{"compound": "Y3TaO7", "space_group": "C2221", "system": "-2% uniaxial strain along [010]", "method": "CHGNet 0.3.0 (machine-learned potential)", "V/N [Å^3/atom]": 13.6, "measured": "unstrained Y3TaO7 (C2221): volume = 13.17 Å³/atom (diffraction)"}
{"compound": "In3GaSe3S", "space_group": "P3m1", "system": "+2.4% biaxial strain in the (0001) plane", "method": "PBE+D3(BJ)", "V/N [Å^3/atom]": 28.2}
{"compound": "Cu₃Rh", "space_group": "No. 67", "system": "at 4 GPa", "method": "PET-OMat-S (machine-learned potential)", "V/N [Å^3/atom]": 12.4}
{"compound": "FeSe", "space_group": "P63/mmc", "system": "spins ferromagnetic", "method": "DFT (PBEsol)", "V/N [Å^3/atom]": 14.6, "measured": "FeSe (P63/mmc): volume = 17.02 Å³/atom (diffraction)"}
{"compound": "PbLa₃", "space_group": "No. 221", "method": "DFT (PBEsol)", "V/N [Å^3/atom]": 30.9}
{"compound": "SnZn₂SiO₆", "space_group": "No. 146", "system": "+2.4% biaxial strain in the (0001) plane", "method": "DFT (r2SCAN)", "V/N [Å^3/atom]": 10.5}
{"compound": "MoHfCN", "space_group": "I-4m2", "method": "SevenNet-0 (machine-learned potential)", "V/N [Å^3/atom]": 11.3}
{"compound": "Cd8SSeTe6", "space_group": "Pmm2", "system": "-1% biaxial strain in the (100) plane", "method": "Stillinger-Weber (force field)", "V/N [Å^3/atom]": 31.5}
{"compound": "MnPbO4", "space_group": "Cmmm", "method": "LDA+U", "V/N [Å^3/atom]": 11.5}
{"compound": "Ba3AgVO6", "space_group": "R-3c", "method": "PBE+U", "V/N [Å^3/atom]": 16.2}
{"compound": "FeMnB₈", "space_group": "No. 10", "system": "-2% uniaxial strain along [001]", "method": "DFT (PBE)", "V/N [Å^3/atom]": 7.1}
{"compound": "GeSc₄Te₇", "space_group": "No. 164", "method": "rev-vdW-DF2", "V/N [Å^3/atom]": 29.2}
{"compound": "W₂CsO₆", "space_group": "No. 227", "system": "+1% biaxial strain in the (001) plane", "method": "MACE-MPA-0 (machine-learned potential)", "V/N [Å^3/atom]": 16.5}
{"compound": "TiSnTaS6", "space_group": "P3m1", "method": "r2SCAN+D3(BJ)", "V/N [Å^3/atom]": 20.4}
{"compound": "Pb₃Ba", "space_group": "No. 166", "system": "-2% uniaxial strain along [0001]", "method": "DFT-LDA", "V/N [Å^3/atom]": 31.0}
{"compound": "Li₅PS₄Cl₂", "space_group": "No. 38", "method": "DFT (PBE)", "V/N [Å^3/atom]": 18.9}